Calculated properties

crystal, symmetry, case, functional, remark, result, observed
TlNiGaF6, P312, -, mBEEF, -, highest spin magnetic moment among all atomic sites 1.762 μ_B, -
Fe3Mg2P, R-3m, -, HSEsol, not the ground state, highest spin magnetic moment among all atomic sites 2.746 μ_B, -
ScAgH4Cr2O10, P-1, "neutral O-site vacancy (site 3 of 5), 36 atoms/cell", r2SCAN, "doubtful: differences from other cells or methods may come from unequal k-meshes, smearings or other settings", highest spin magnetic moment among all atomic sites 0.934 μ_B, -
VLiF4, Cmmm, -, rMS-RPBEl, -, highest spin magnetic moment among all atomic sites 1.892 μ_B, -
Pd2MnO6, P-31m, -, PBEsol+SOC, -, highest spin magnetic moment among all atomic sites 2.712 μ_B; maximum absolute m_orb over all atomic sites 0.020 μ_B, -
RuGd7I12, R-3, -, PBEsol, doubtful, highest spin magnetic moment among all atomic sites 6.984 μ_B, -
LiGdO2, Pnma, -, PBEsol+SOC, -, highest spin magnetic moment among all atomic sites 6.732 μ_B; maximum absolute m_orb over all atomic sites 0.016 μ_B, -
CoUSrBaO6, F-43m, -, r2SCAN, -, highest spin magnetic moment among all atomic sites 2.556 μ_B, -
NdSeF, P4/nmm, -, r2SCAN, -, highest spin magnetic moment among all atomic sites 3.068 μ_B, -
VBaS3 (010) surface, Cmc2_1, film thickness 22.8 Å, HSEsol, -, highest spin magnetic moment among all atomic sites 1.078 μ_B, -
perovskite URbO3, -, -, PBEsol, -, highest spin magnetic moment among all atomic sites 0.851 μ_B, "ordered moment 0.2 μB (for U, low-temperature neutron powder diffraction)"
Co3RhLa2As4, P-4m2, -, PBEsol, "doubtful: the k-mesh, or the interpolation on it, may be too coarse", highest spin magnetic moment among all atomic sites 0.653 μ_B, -
MnBaAs2O8 (100) surface, C2/m, film thickness 8.1 Å, HSE06, not the ground state, highest spin magnetic moment among all atomic sites 2.599 μ_B, -
Ta2Sr2O7, C2/m, "Cl incorporated on the O sublattice (3-fold site), 1/21 substitution", r2SCAN, "doubtful: differences from other cells or methods may come from unequal k-meshes, smearings or other settings", highest spin magnetic moment among all atomic sites 0.233 μ_B, -
PbFCl-type EuOCl, P4/nmm, -, HSE06, -, highest spin magnetic moment among all atomic sites 5.963 μ_B, -
Cr2ZnTe4, Fd-3m, -, HISS, -, highest spin magnetic moment among all atomic sites 3.442 μ_B, -